orthorhombic Ba2P2O7: theory against experiment

Density: calculated: r2SCAN+rVV10 4.17 g/cm³; r2SCAN 4.1 g/cm³ | experiment: 3.9 g/cm³ (orthorhombic, 293 K)
Volume: calculated: r2SCAN 16.51 Å³/atom; r2SCAN+rVV10 16.23 Å³/atom | experiment: 16.33 Å³/atom (298 K, diffraction); 16.36 Å³/atom (296 K, diffraction)